Computed values

| Formula | Symmetry | System | Functional | Calculated smallest direct gap [eV] | experiment |
|---|---|---|---|---|---|
| K2TaVO6 | Amm2, No. 38 | -2.25% biaxial strain in the (001) plane, other dimensions held | HSE06 | 3.878 | - |
| ordered Sn0.4Si0.6C | P3m1, No. 156 | - | GW (G0W0 from PBE) | 2.667 | - |
| ordered Cd0.25Zn0.75S | P3m1, No. 156 | - | HSE06@PBE | 2.510 | Cd0.25Zn0.75S (alloy, P63mc): band gap 3.2 eV (film, optical absorption) |
| H2CdO2 | P-3m1 | +1% biaxial strain in the (0001) plane, other dimensions held | HSE06@PBE | 3.682 | - |